Calculated properties

| Formula | Symmetry | Case | measured | Theory | Remark | Result |
|---|---|---|---|---|---|---|
| Cr2SiO5 | Cmc21 | - | - | PBE+U | - | volume 12 Å³/atom |
| ordered Nb$_{0.5}$Ta$_{0.5}$C | P4/mmm | - | - | MACE-MPA-0 (machine-learned potential) | - | formation energy -0.6 eV/atom |
| SrBi2O6 | P-31m | +3% uniaxial strain along [0001] | unstrained SrBi2O6 (P-31m): volume = 15.77 Å³/atom (diffraction) | MACE-MPA-0 (machine-learned potential) | - | volume 17 Å³/atom |
| ordered W$_{0.8}$Mo$_{0.2}$N | Amm2 | +2% uniaxial strain along [010] | - | CHGNet 0.3.0 (machine-learned potential) | - | energy relative to the unstrained cell 2.808 meV/atom; uniaxial stress, positive in tension 4.255 GPa |
| antimony(III) iodide | - | free-standing 2D crystal | - | HSE06 hybrid DFT | - | ionization potential 6.8 eV |
| Ti2S3Te | R-3m | on the lattice of Sn2S3Te | - | DFT (PBEsol) | - | mean distance to the nearest neighbour 2.543 Å; mean distance from the Ti site to its 6 nearest neighbours 2.571 Å |
| ordered Ta$_{0.75}$Nb$_{0.25}$N | C2 | - | - | DFT (PBEsol) | doubtful | electron effective mass 0.49 m_e |
| InSc$_{2}$Y$_{4}$BN$_{8}$ | Pm | - | - | PET-OMat-S (machine-learned potential) | - | lowest optical phonon at the zone centre (negative if imaginary) 60.71 cm⁻¹ |